Ag₂SrO₂ [I4₁/amd] was studied in HSE06, where its theoretical least direct gap equals 2.66 eV. Within HSE06, NaLa₃Se₅ [P6₃/mcm] is found to have a theoretical least direct gap of 1.34 eV. K₂Pd₃S₄ [Fmmm] was studied in HSE06, where its theoretical least direct gap equals 2.17 eV. CsLa₃O₄F₂ [P3̄m1] was studied in HSE06, where its theoretical least direct gap equals 4.78 eV, its density equals 5.78 g/cm³ and its energy above competing phases equals 63 meV/atom. CsInCl₃ [R3̄] was studied in HSE06, where its theoretical least direct gap equals 2.77 eV. Experiment gives CsInCl3 (charge-ordered distorted double perovskite, I4/m) an optical gap of 2.9 eV (300 K, optical absorbance in diamond anvil cell). Within HSE06, lanthanum oxyiodide [P4/nmm] is found to have a theoretical least direct gap of 4.58 eV. When LaOI (P4/nmm) is measured, the optical gap is 4.82 eV (powder, diffuse reflectance edge). Within HSEsol, BeAl₂S₄ [Fd3̄m] is found to have a theoretical least direct gap of 3.12 eV, a density of 2.82 g/cm³ and an energy above competing phases of -1 meV/atom. Within HSE06, TaZnCN [P6₃mc] is found to have a theoretical least direct gap of 1.42 eV.